Simulation summary

- half-Heusler NbCoSb: r²SCAN atomic volume 18 Å³/atom
- Pb₃O₂Se (space group C2/m, monoclinic): r²SCAN atomic volume 28 Å³/atom
- Y4Co2Ni2Sn (space group Immm): r²SCAN atomic volume 21 Å³/atom
- indium oxychloride (space group P4/nmm, tetragonal): r²SCAN+rVV10 atomic volume 15 Å³/atom
- sodium magnesium hydride (space group Fd3̄m, cubic): r²SCAN atomic volume 12 Å³/atom [observed: NaMgH3 (Pnma): volume 11.38 Å³/atom (diffraction)]
- SrCa₂Sb₂ (space group Pnma, orthorhombic): r²SCAN atomic volume 35 Å³/atom
- La₆O₈(O₂) (space group P1̄, triclinic): r²SCAN atomic volume 17 Å³/atom
- LuYIr2 (space group Fm-3m): r²SCAN atomic volume 19 Å³/atom
- MgZrIr₂Sb₂ (space group I4̄2d, tetragonal): r²SCAN atomic volume 21 Å³/atom
- delafossite AgScO2 (space group R-3m): HSE06 atomic volume 14 Å³/atom
- CsLi₂Cl₃ (space group I4/mmm, tetragonal): r²SCAN+rVV10 atomic volume 24 Å³/atom
- LaPtGeSi₂ (space group I4mm, tetragonal): r²SCAN atomic volume 19 Å³/atom
- CeCo₄In (space group R3m, rhombohedral): r²SCAN atomic volume 15 Å³/atom
- ZrSi₂N₄ (space group P3̄m1, trigonal): r²SCAN+rVV10 atomic volume 11 Å³/atom
- MgRh₃Te₆ (space group R3̄, rhombohedral): r²SCAN atomic volume 25 Å³/atom
- AcIr (space group Cmcm, orthorhombic), no spin: r²SCAN+rVV10 atomic volume 26 Å³/atom
- SrZn2O3 (space group Immm): r²SCAN atomic volume 12 Å³/atom
- titanium diselenide (space group P6₃mc, hexagonal): rev-vdW-DF2 atomic volume 22 Å³/atom [observed: TiSe2 (P-3m1): volume 21.60 Å³/atom (diffraction)]
- HfGeN₂ (space group R3m, rhombohedral): r²SCAN+rVV10 atomic volume 14 Å³/atom
- MgPd2In2Sn (space group R3m): r²SCAN atomic volume 21 Å³/atom
- Ni2AlSi3 (space group Pn-3m): r²SCAN atomic volume 13 Å³/atom
- strontium metaborate (space group Pbcn, orthorhombic): r²SCAN atomic volume 12 Å³/atom [observed: volume 12.26 Å³/atom (293 K, diffraction)]
- CaCdN (space group P4/nmm): r²SCAN atomic volume 18 Å³/atom
- LiGaI₂ (space group I4₁/amd, tetragonal): r²SCAN+rVV10 atomic volume 31 Å³/atom
- Ba₂Cu₃Si (space group P6/mmm, hexagonal): r²SCAN atomic volume 25 Å³/atom
- RbNaHfF₆ (space group P1̄, triclinic): LDA atomic volume 13 Å³/atom
- thorium nitride iodide (space group P4/nmm, tetragonal): rev-vdW-DF2 atomic volume 26 Å³/atom
- LaNi₄B (space group P6/mmm, hexagonal): r²SCAN atomic volume 13 Å³/atom [observed: volume 13.90 Å³/atom (diffraction)]
- PbIF (space group P4/nmm): HSE06+D3 atomic volume 25 Å³/atom [observed: volume 26.33 Å³/atom (293 K, diffraction)]
- Ba5Te2O11 (space group C2/m): r²SCAN+rVV10 atomic volume 16 Å³/atom
- RaZnOSe (space group Cmcm, orthorhombic): r²SCAN atomic volume 22 Å³/atom
- PtGaAl (space group R-3m): r²SCAN atomic volume 17 Å³/atom